First-principles data

## ordered InP₀.₈₇₅As₀.₁₂₅ (P3m1, No. 156)
HSE06 hybrid DFT results
calculated minimum direct band gap: 1.161 eV

## Cd₃Se₂Te (Imm2, No. 44)
r2SCAN meta-GGA results
calculated minimum direct band gap: 0.913 eV

## InGa₅As₆ (P3m1, No. 156)
GFN1-xTB (tight binding) results
lowest zone-center optical phonon frequency (negative if imaginary): 23.46 cm-1

## ZrS₃ (P2₁/m, No. 11)
DFT-LDA results
atomic volume: 20 A^3/atom

## SrCaSn (F-43m)
DFT-LDA results
elastic modulus C44: 15.96 GPa
Poisson's ratio from the Hill-averaged bulk and shear moduli: 0.259
aggregate compressional wave velocity VP: 3.922 km s⁻¹
vt (polycrystal): 2.237 km s⁻¹
elastic Debye temperature θD: 223.0 K

## TiW₂ (P3̄m1, No. 164)
r2SCAN+rVV10 results
near-Fermi-level density of states (DOS, window half-width ≈ 0.2 eV): 0.995 states/eV per atom
⟨vF⟩: 3.744 10⁵ m/s
polarization-averaged intraband plasma energy: 5.903 eV
Drude plasma frequency for light polarized in the basal plane: 5.979 eV
intraband plasma frequency ωp (E ∥ c): 5.749 eV
direction-averaged ρλ: 6.991 10⁻¹⁶ Ω m²

## Cs2ZrCl6 (P-3m1), +0.5% uniaxial strain along [1-100]
HSE12+SOC results
remark: without LO-TO splitting
ω_max(Γ): 323 cm-1

## TaNbN2 (Pmm2)
TM results
enthalpy of formation: -1.3 eV per atom

## ordered Mg₀.₅Zn₀.₅S₀.₅Se₀.₅ (R3m, No. 160), ε_biax = -1.5% in the (101̄0) plane
DFT (PBEsol) results
remark: without LO-TO splitting
ω_max(Γ): 388 cm-1

## HfTiNbGa (P4mm, No. 99)
DFT (PBEsol) results
elastic modulus C13: 102.3 GPa
elastic modulus C33: 172.6 GPa
elastic modulus C44: 67.68 GPa
Poisson's ratio from the Hill-averaged bulk and shear moduli: 0.339
aggregate compressional wave velocity VP: 4.581 km s⁻¹
vt (polycrystal): 2.259 km s⁻¹

## BaSbAs (P3m1, No. 156)
AM05 results
remark: doubtful
⟨vF⟩: 6.259 10⁵ m/s

## CaSiF₆ (Fm3̄m, No. 225)
DFT-LDA results
static dielectric constant ε0: 4

## Li₃P (Pm3̄n, No. 223)
WC results
calculated minimum direct band gap: 1.085 eV

## ordered Cs₀.₅K₀.₂₅Rb₀.₂₅CaSb (I4mm, No. 107)
DFT-LDA results
electron effective mass: 0.58 mₑ

## TaIrAl (I4mm, No. 107)
PET-OMat-S (machine-learned potential) results
elastic modulus C44: 129.9 GPa
Poisson's ratio from the Hill-averaged bulk and shear moduli: 0.301
aggregate compressional wave velocity VP: 4.755 km s⁻¹
vt (polycrystal): 2.539 km s⁻¹
elastic Debye temperature θD: 338.9 K

## Mg₄O₃S (I4̄2m, No. 121), at 12 gigapascals
vdW-DF-cx results
calculated minimum direct band gap: 3.651 eV

## fcc Ir, -2.25% strain along the [111] axis, no transverse cell relaxation
DFT (PBEsol) results
e-ph resistivity at room temperature (I ∥ ab): 3.866 uOhm cm
phonon contribution to the c-axis resistivity at room temperature: 3.942 uOhm cm
λ: 0.376
mean free path of electrons at room temperature: 10.01 nm
experiment: unstrained Ir (Fm-3m): resistivity = 5.1 μΩ cm (295 K, residual resistivity subtracted); unstrained Ir (fcc, Fm-3m): resistivity = 5.1 μΩ cm (293 K), electron–phonon coupling constant = 0.35

## cubic Laves phase TiCr₂
HISS results
lowest zone-center optical phonon frequency (negative if imaginary): 250.6 cm-1

## Cs₃InCl₆ (R3̄, No. 148)
vdW-DF3-opt1 results
electron effective mass: 0.63 mₑ

## InSnF₅ (Immm, No. 71), ε_biax = +0.75% in the (001) plane
BEEF-vdW results
strain-induced change in total energy: 0.246 meV atom⁻¹
mean in-plane stress σ∥ (positive = tensile): 0.565 GPa

## Ba₃MgC₄N₈ (R3̄m, No. 166)
r2SCAN meta-GGA results
calculated E_gap: 2.9 eV

## TiNbMoZn (P4mm, No. 99)
DFT (PBEsol) results
elastic modulus C13: 116.2 GPa
elastic modulus C33: 227.0 GPa
elastic modulus C44: 41.93 GPa
Poisson's ratio from the Hill-averaged bulk and shear moduli: 0.360
aggregate compressional wave velocity VP: 5.402 km s⁻¹
vt (polycrystal): 2.525 km s⁻¹

## LiBeP (P4/nmm), -0.75% uniaxial strain along [001]
DFT-LDA results
electron effective mass: 0.34 mₑ

## YN (P63/mmc)
DFT (PBEsol) results
remark: doubtful
mean high-frequency relative permittivity: 7.648
polarization-averaged long-wavelength refractive index: 2.765

## FrLaO₂ (P6₃/mmc, No. 194), lattice parameters set to FrYO₂ values
r2SCAN meta-GGA results
lowest zone-center optical phonon frequency (negative if imaginary): 38.64 cm-1
mean high-frequency relative permittivity: 4.237
polarization-averaged long-wavelength refractive index: 2.058
refractive index difference ne − no: -0.077

## NaCeSe₂ (R3̄m, No. 166)
LDA+SOC results
largest local magnetic moment (spin contribution): 0.868 μB
maximum magnitude of the site-projected orbital moment: 1.050 μB

## beta-TeO₃, ε_biax = -0.8% in the (101̄0) plane
DFT (PBEsol) results
atomic volume: 12 A^3/atom
experiment: unstrained TeO3 (R-3c): volume = 11.27 Å³/atom (diffraction)

## CdHg5Te6 (P3m1)
HSE12 results
calculated E_gap: 0.3 eV

## MgB₂C₂ (I4/mcm, No. 140)
DFT (PBEsol) results
remark: without LO-TO splitting
ω_max(Γ): 1389 cm-1

## beta-WB (Cmcm, No. 63), uniaxial [001] strain of -0.5%
DFT (PBEsol) results
remark: without LO-TO splitting
ω_max(Γ): 690 cm-1

## MoVS₄ (P2/m, No. 10)
r2SCAN+D3(BJ) results
enthalpy of formation: -0.9 eV per atom

## LiCd₂InSe₄ (I4̄2m, No. 121)
DFT (PBEsol) results
remark: doubtful
static dielectric constant ε0: 10